Simulation summary

When O₆Se₂Sn (space group Pa3̄) is calculated with r2SCAN, the lattice parameter a is 8.231 Å, the theoretical density is 4.439 g/cc and the avg. NN distance rNN is 1.751 Å. In experiments on it, a = 8.172 Å (single crystal, single-crystal X-ray diffraction) and the density is 4.534 g/cm³ (α, cubic, single crystal, calculated from X-ray cell). When AuCuSb (space group Pmm2) (-1.5% biaxial strain in the (001) plane, other dimensions held) is calculated with PET-OMAD-S (machine-learned potential), the elastic strain energy is 5.300 meV atom⁻¹ and the average in-plane stress (tensile positive) is -3.264 GPa. We ran PBE on AgCo₂Pd (space group P6̄m2) (+0.8% uniaxial strain along [1-100]) and found that its volume per atom is 14.0 A^3/atom. When Ca₂O₆RuZr (space group I4/m) (at 1.5 GPa) is calculated with PBEsol, the density of electronic states g(E) within roughly 0.2 eV on either side of the Fermi level is 0.271 states/eV per atom, the spin polarization near the Fermi level is -96.60 % and the largest atomic spin magnetic moment is 1.387 μ_B.